According to r2SCAN meta-GGA, Cd₃In [No. 221] (+0.8% biaxial strain in the (001) plane) has a cell volume per atom of 23 Å³ per atom.

According to SG4, cobalt digermanide [No. 12] has a cell volume per atom of 14 Å³ per atom.

According to PET-OMat-S (machine-learned potential), La5PSb4 [I4/mmm] (+3.6% biaxial strain in the (001) plane) has a cell volume per atom of 36 Å³ per atom.

At the vdW-DF3-opt2 level, CH₃Cl [No. 36] (at 3 GPa) shows a cell volume per atom of 9 Å³ per atom.

At the MACE-MPA-0 (machine-learned potential) level, Au₂CdSiSe₃Te [No. 8] shows a cell volume per atom of 28 Å³ per atom.

At the DFT-LDA level, L12 uranium trialuminide (remark: not the ground state) shows a cell volume per atom of 18 Å³ per atom. In experiments on UAl3 (Pm-3m), the volume is 19.23 Å³/atom (diffraction).

According to GGA-PBEsol, ZrTi₃B₂ [No. 2] has a cell volume per atom of 14 Å³ per atom.

At the PET-OMAD-S (machine-learned potential) level, InGa₃N₃Sb [No. 156] shows a cell volume per atom of 16 Å³ per atom.

At the LAK level, MgVRh₂ [No. 225] shows a cell volume per atom of 15 Å³ per atom.

According to SevenNet-l3i5 (machine-learned potential), SrSnTi₂O₆ [No. 146] (at 4 GPa) has a cell volume per atom of 14 Å³ per atom.

At the GGA-PBEsol level, Mg₈SSe₇ [No. 156] (-3% biaxial strain in the (0001) plane) shows a cell volume per atom of 25 Å³ per atom.

According to PET-OMat-S (machine-learned potential), SiGe [P63mc] has a cell volume per atom of 22 Å³ per atom.

According to GGA-PBEsol, Fe₅Pt₂ [No. 12] has a cell volume per atom of 12 Å³ per atom.

According to WC, Y4SnBiS2 [P2/m] has a cell volume per atom of 25 Å³ per atom.

According to r²SCAN+D3(BJ), C₂H₆Cl₅SeTa [No. 36] (-1% biaxial strain in the (001) plane) has a cell volume per atom of 17 Å³ per atom.

According to GGA-PBEsol, IrF4 [Fdd2] (at 7.5 GPa) has a cell volume per atom of 11 Å³ per atom.

According to r²SCAN+D3(BJ), mercuric chloride [No. 62] has a cell volume per atom of 27 Å³ per atom. In the lab, HgCl2 (Pnma) shows a volume of 27.37 Å³/atom (diffraction).

At the SevenNet-0 (machine-learned potential) level, Ti₅Ni₃ [No. 123] shows a cell volume per atom of 14 Å³ per atom.

At the HSE06 hybrid DFT level, PtBi2SnO6 [R3] shows a cell volume per atom of 14 Å³ per atom.

At the HSE12 level, TiTaNiAl5 [P4/mmm] (remark: doubtful) shows a cell volume per atom of 15 Å³ per atom.

According to PET-MAD-S 1.6+D3(BJ) (machine-learned potential), C₉H₆FeO₈ [No. 2] (at 1.5 GPa) has a cell volume per atom of 10 Å³ per atom. Experimentally, C9H6FeO8 (P-1) at ambient pressure has a volume of 11.81 Å³/atom (100 K, diffraction).

At the PET-OMat-S (machine-learned potential) level, foordite tin niobate shows a cell volume per atom of 14 Å³ per atom. In experiments on it, the volume is 12.87 Å³/atom (diffraction).

At the optB88-vdW level, NaCaIrH6 [P42/mmc] shows a cell volume per atom of 10 Å³ per atom.

At the GGA-PBEsol level, MgTaPtAu [No. 99] shows a cell volume per atom of 16 Å³ per atom.